First-principles data

| Compound | Space group | Theory | Result | experiment |
|---|---|---|---|---|
| cotunnite-type thorium disulphide | - | DFT-PBEsol | lattice constant a 7.197 Å; lattice constant b 4.224 Å; lattice constant c 8.564 Å | a = 7.263, b = 4.267, c = 8.617 Å (diffraction, on the paper's own axes) |
| NaCl-type lithium hydride | - | r2SCAN, at 300 K with vibrations | volume 8.7 Å³ per atom | volume 8.45 Å³/atom (diffraction) |
| CsCl-type LuPd | - | RPBE | volume 21.1 Å³ per atom | volume 20.04 Å³/atom (diffraction) |
| L21 Rh2MnSn | - | DFT-PBE | formation energy -0.41 eV per atom | - |
| CaZn2 | Imma | RPBE | volume 22.4 Å³ per atom | - |
| CaC2-type potassium hyperoxide | - | vdW-DF2 | volume 17.4 Å³ per atom | volume 18.16 Å³/atom (diffraction) |
| α-gallium mononitride | - | optB86b-vdW | bulk modulus 180 GPa | bulk modulus 187 GPa (wurtzite, high-pressure X-ray diffraction) |
| Y2Fe14B | P42/mnm | HSE06+D3 | volume 13.6 Å³ per atom | volume 13.54 Å³/atom (diffraction) |